Compound & Symmetry & Case & lab value & Method & Volume [Å³/atom] \\
\hline
Fe2CoP6 & P-1 & - & - & DFT-r2SCAN & 12.7 \\
Ge4Te3Se & Pm & - & - & r²SCAN+rVV10 & 27.2 \\
O$_4$SeZr & Pnma & - & - & DFT-r2SCAN & 15.1 \\
CrO$_6$Rh$_3$ & Pc & - & - & DFT-r2SCAN & 10.0 \\
S$_8$Ta$_3$W & Imm2 & - & - & vdW-DF-cx & 18.4 \\
AsCs$_2$RbTe$_3$ & C2/c & - & - & r²SCAN+rVV10 & 42.9 \\
Li$_4$MgPtS$_4$ & P$\bar{1}$ & NSP calculation & - & HSEsol & 16.8 \\
Ca$_2$La$_2$Li$_{12}$Te$_3$ & P4/nmm & - & - & DFT-PBEsol & 25.4 \\
InWN2 & P-6m2 & - & - & rev-vdW-DF2 & 13.0 \\
AgHg$_2$Pd$_5$ & I4/mmm & - & - & DFT-r2SCAN & 16.4 \\
NiGeS & Pca21 & - & - & r²SCAN+rVV10 & 14.6 \\
CdZnIn4Sn2As8 & P-42m & - & - & rev-vdW-DF2 & 28.1 \\
ordered Ta$_{0.5}$Nb$_{0.5}$O$_2$ & C2/m & - & - & DFT-r2SCAN & 13.6 \\
GaInMgSe$_2$Te$_2$ & P1 & - & - & r²SCAN+rVV10 & 29.8 \\
Co$_2$Fe$_9$Si$_4$V & Cmmm & - & - & DFT-r2SCAN & 11.0 \\
CF$_2$Y$_2$ & P6$_3$mc & - & - & DFT-r2SCAN & 14.8 \\
ordered W$_{0.5}$Mo$_{0.5}$O$_3$ & P$\bar{1}$ & NSP calculation & - & DFT-r2SCAN & 13.4 \\
Cd$_2$MgSb$_2$ & I4$_1$/acd & - & - & r²SCAN+rVV10 & 29.7 \\
HfO$_{12}$W$_6$ & R$\bar{3}$ & - & - & DFT-r2SCAN & 12.4 \\
LiMo$_2$N$_3$ & P6$_3$/mmc & - & - & DFT-r2SCAN & 9.6 \\
HfN$_2$Sc & P4/mmm & NSP calculation & - & DFT-r2SCAN & 11.5 \\
CaS$_3$Y$_2$ & P$\bar{3}$m1 & - & - & DFT-r2SCAN & 21.7 \\
Au$_2$In$_3$ & P$\bar{3}$m1 & - & - & DFT-r2SCAN & 23.2 \\
O$_2$Pr$_2$Te & I4/mmm & - & volume = 21.16 Å³/atom (diffraction) & r²SCAN+rVV10 & 21.6 \\
O$_8$Sc$_4$Ti & Amm2 & - & - & DFT-r2SCAN & 12.8 \\
Bi$_2$PZr$_6$ & P$\bar{6}$2m & - & - & DFT-r2SCAN & 22.1 \\
Au$_2$BaO$_2$ & I4/mmm & - & - & DFT-r2SCAN & 32.0 \\
LiCoSiO4 & P4_122 & - & - & r²SCAN+U & 8.6 \\
CaNNa & Pnma & - & - & DFT-r2SCAN & 16.5 \\
Cu$_{11}$O$_{26}$V$_6$ & P$\bar{1}$ & - & volume = 11.49 Å³/atom (diffraction) & r²SCAN+U & 11.5 \\
GaN$_4$Zr$_6$ & Cmcm & - & - & DFT-r2SCAN & 14.3 \\
Mo$_2$O$_3$ & Ia$\bar{3}$ & - & - & r²SCAN+U & 12.4 \\